Calculated properties

Within DFT-r2SCAN, hexagonal YScB₄ (P6/mmm) is found to have a permittivity at 633 nm (ε1) of 6.1 and a permittivity at 633 nm (ε2) of 9.6.

Within DFT-r2SCAN, Y4Fe3Ga16 (P4/mmm) is found to have a bulk modulus of 85 GPa.

Within DFT-r2SCAN, SrZn2N2 (C2/m) is found to have a calculated least direct gap of 0.93 eV. In the lab, SrZn2N2 (P-3m1) shows a band gap of 1.6 eV (powder).

Within DFT-r2SCAN, monoclinic Ba₂GaSn₂ (C2/m) is found to have an interband ε2 (0.5 eV) of 32, an interband ε2 (0.75 eV) of 16, an interband ε2 (1 eV) of 15, an interband ε2 (1.25 eV) of 15, an interband ε2 (1.5 eV) of 16 and an interband ε2 (2 eV) of 20.

monoclinic K₃AgF₇ (Cm) was studied in DFT-r2SCAN, where its hole mass (along b) equals 25 m_e and its hole mass (at 9° from a) equals 38 m_e.

cubic Fr₂AgBiBr₆ (Fm3̄m) was studied in DFT-HSE06, where its calculated least direct gap equals 3.20 eV, its calculated band gap with spin-orbit coupling equals 1.76 eV and its calculated least direct gap with spin-orbit coupling equals 2.38 eV.

Y8P3NTe4 (R-3m) was studied in DFT-r2SCAN, where its formation energy equals -1.72 eV per atom.

Within r2SCAN+rVV10, orthorhombic FrEuMnSe₃ (Cmcm) is found to have a mean Bader charge (Fr) of 0.81 e, a mean Bader charge (Eu) of 1.62 e, a mean Bader charge (Mn) of 1.06 e and a mean Bader charge (Se) of -1.17 e.

Within r2SCAN+U, triclinic K₂NiNp₃O₁₂ (P1̄) is found to have an electrons per atom (filled shells, K 3p) of 6.0, a band centre from the valence band top (filled shells, K 3p) of -12.38 eV, an electrons per atom (filled shells, Ni 3d) of 8.1, a band centre from the valence band top (filled shells, Ni 3d) of -2.61 eV, an electrons per atom (filled shells, Np 6d) of 1.7 and a band centre from the valence band top (filled shells, Np 6d) of -3.44 eV.

Within DFT-r2SCAN, tetragonal Ta₂MnFeIr₂Zn₂ (P4̄m2) is found to have a volume of 14.6 Å³ per atom.

Within DFT-r2SCAN, rhombohedral Hf₅Al₂C₃ (R3̄m) is found to have a states at the Fermi level per eV per atom of its element (Hf 5d) of 0.37, a states at the Fermi level per eV per atom of its element (Al 3p) of 0.14 and a states at the Fermi level per eV per atom of its element (C 2p) of 0.038.

Within DFT-HSE06, Nb3VO8 (Cm) is found to have a sizes of the largest moments within atomic spheres (V) of 1.98 μB.

tetragonal Ti₅AgZn₄ (P4/mmm) was studied in DFT-r2SCAN, where its elastic constant (C11) equals 199 GPa, its elastic constant (C12) equals 49.8 GPa, its elastic constant (C13) equals 96.3 GPa, its elastic constant (C33) equals 160 GPa, its elastic constant (C44) equals 100 GPa and its elastic constant (C66) equals 42.2 GPa.

triclinic SrMn₂(PO₄)₂ (P1̄) was studied in r2SCAN+U, where its electron density of states mass equals 0.38 m_e, its effective density of conduction states at 300 K equals 5.9e+18 per cm³, its distance to the next conduction band of its spin equals 0.83 eV, its distance to the conduction bottom of the other spin equals 0.05 eV, its hole mass equals 44 m_e and its hole density of states mass equals 9.1 m_e.

Within DFT-r2SCAN, tetragonal Y₂NiPdC (P4/mmm) is found to have a mean Bader charge (Y) of 1.73 e, a mean Bader charge (Ni) of -0.24 e, a mean Bader charge (Pd) of -1.59 e and a mean Bader charge (C) of -1.64 e.

cubic LaCu₃Co₄O₁₂ (Im3̄) was studied in r2SCAN+U, where its formation energy equals -1.32 eV per atom.

monoclinic NaZn₂GaCl₆ (C2/c) was studied in r2SCAN+rVV10, where its hole mass (at 15° from the normal to the bc plane) equals 1.1 m_e, its hole mass (along b) equals 5.2 m_e and its hole mass (at 15° from c) equals 17 m_e.

Within DFT-r2SCAN, monoclinic Ca₂Au₂In₃Al (Cm) is found to have an interband ε2 (0.5 eV) of 38, an interband ε2 (0.75 eV) of 34, an interband ε2 (1 eV) of 26, an interband ε2 (1.25 eV) of 25, an interband ε2 (1.5 eV) of 26 and an interband ε2 (2 eV) of 22.

orthorhombic LaCrTe₃ (Pnma) was studied in r2SCAN+rVV10, where its quadrupole coupling size (Cr) equals 2.82 MHz and its highest NQR line (Cr) equals 1.57 MHz.

triclinic C₂₀H₂₄CuN₂O₄ (P1̄) was studied in r2SCAN+rVV10, where its electron mass (along [110]) equals 7.2 m_e.

Sr2Pt2In3Sn (Cm) was studied in DFT-r2SCAN, where its electrons per atom (filled shells, Sn 5s) equals 1.5, its band centre from the Fermi level (filled shells, Sn 5s) equals -7.49 eV, its electrons per atom (filled shells, Sn 5p) equals 3.0 and its band centre from the Fermi level (filled shells, Sn 5p) equals -2.93 eV.

Within r2SCAN+U+rVV10, trigonal KZnCrCl₆ (P3̄1c) is found to have an other spins edge below the valence band top of 0.19 eV and an other spins edge above the conduction band bottom of 1.09 eV.

Within r2SCAN+rVV10, NaCd2AlSe4 (I-42m) is found to have a field gradient Vzz (Al) of 0.27 ×10²¹ V/m², a field gradient's asymmetry (Al) of 0.00, a quadrupole coupling size (Al) of 0.962 MHz, a highest NQR line (Al) of 0.289 MHz, a field gradient Vzz (Se) of -16.2 ×10²¹ V/m² and a field gradient's asymmetry (Se) of 0.01.

Within DFT-r2SCAN, tetragonal MoNiPt₂ (I4/mmm) is found to have a site moments (Mo) of 0.31 μB and a site moments (Ni) of -0.07 μB.